Experimentally, AlFe2Ni (F-43m) has a saturation moment per atom of 1.115 μB (inverse Heusler, Hg2CuTi type, SQUID magnetometry). Calculations on inverse Heusler AlFe$_2$Ni with DFT (r2SCAN) yield a site magnetic moment (max.) of 2.86 μ_B, a μ_0M_s of 1.27 T and an absolute spin polarisation at the Fermi level of 25 %.
With r²SCAN+rVV10, we obtain for PdSSe in P2$_1$2$_1$2$_1$ a magnetization M of 0.00 Bohr magnetons per atom.
Calculations on Mg5NiO6 in C2/m with DFT (r2SCAN) yield a modulus of rigidity (G) of 130 GPa and an E of 313 GPa.
Calculations on AlN$_2$Zr$_4$ in Cmcm with DFT (r2SCAN) yield a V/N of 15.8 Å3/atom.
In experiments on ScVO4 (I41/amd), the volume is 11.79 Å³/atom (296 K, diffraction). With r²SCAN+U, we obtain for zircon-type scandium vanadate in I4$_1$/amd a V/N of 11.7 Å3/atom.
With r²SCAN+U with independent particles and r²SCAN+U's gap, where absorption reaches 1 per μm, we obtain for CaFe$_3$O$_{12}$Ti$_4$ in Im$\bar{3}$ (remark: 0.38 eV above the gap) a photon energy at α = 1 × 10⁴ cm⁻¹ of 1.92 eV.
With DFT (r2SCAN), we obtain for CuMnGaS3 in Cm a phonon mean free path at which the normalized cumulative κ$_L$ reaches 0.5 (BTE with r2SCAN, T = 300 K) of 128.1 nm and a r2SCAN BTE 4ph share of heat-carrying phonon scattering at T = 300 K of 17.0 %.
Calculations on Bi5In2O12 in C2/m with DFT (r2SCAN) yield a bulk modulus B$_0$ of 114 GPa.
Calculations on La$_4$Te$_3$Zn in R$\bar{3}$m with r²SCAN, for the best-conducting or the mean polarisation (remark: above a zero of ε1 at 2.04 eV that is too damped to count) yield an energy of the lowest-lying plasmon mode for the most conducting or the mean polarization of 13.12 eV.
Calculations on Ga$_4$Ge$_2$LaRh in P4/mmm with linear response in r²SCAN yield an electron-phonon coupling strength of 0.69.
Calculations on RbCaSb in P4/nmm with DFT (r2SCAN) yield a clamped-ion permittivity ε$_∞$ computed with the r2SCAN functional of 5.40.
Experimentally, B6Ba3O16Si2 (P-1) has a volume of 11.49 Å³/atom (298 K, diffraction). Calculations on B$_6$Ba$_3$O$_{16}$Si$_2$ in P$\bar{1}$ with DFT (r2SCAN) yield a V/N of 11.5 Å3/atom.
With hybrid DFT (HSE06), we obtain for La4Pd3Te in P63/mmc a calculated energy gap of 0.00 eV.
With r²SCAN+rVV10, we obtain for Cs$_2$Pd$_3$Se$_4$ in Fmmm a magnetization M of 0.00 Bohr magnetons per atom.
Calculations on CrCuTe$_2$ in R3m with DFT (r2SCAN) yield a bulk modulus B$_0$ of 65 GPa.
Calculations on the tantalum hemicarbide(20$\bar{2}$1) surface in P$\bar{3}$1m with DFT (r2SCAN) yield a surface energy of 3.32 J m⁻².
Calculations on the (010) surface of SrPb2O3 in Pnma with r²SCAN+rVV10 yield an ionization potential of 4.98 eV.
Calculations on Mg4Ag3 in I4/mmm with DFT (r2SCAN) yield a bulk modulus B$_0$ of 63 GPa.
With DFT-PBEsol, we obtain for the (001) surface of Si2TeSe in Pm a surface energy of 0.24 J m⁻².
With r²SCAN+U, we obtain for CuO$_8$W$_2$Zn in P$\bar{1}$ a calculated Kane parameter E$_p$ for the transition across the lowest direct bandgap of 0.03 eV, a calculated absorption onset relative to the band gap of 0.32 eV, an optical anisotropy Δn (589 nm) of 0.521 and a refractive index n (λ = 589 nm) of 2.70.
With DFT (r2SCAN), we obtain for O$_3$SnZr in R$\bar{3}$ an enthalpy of formation of -2.67 eV atom⁻¹.
Calculations on Fe$_3$Pd$_5$ in Cmmm with DFT (r2SCAN) yield a modulus of rigidity (G) of 66 GPa and an E of 177 GPa.
Calculations on RuSSe in P2$_1$3 with HSE06 with spin-orbit coupling where it matters, at 300 K yield a m*$_{DOS}$,h (HSE06) of 5.32 m0.
With DFT (r2SCAN), we obtain for UHf4N5 in R-3m a V/N of 12.2 Å3/atom.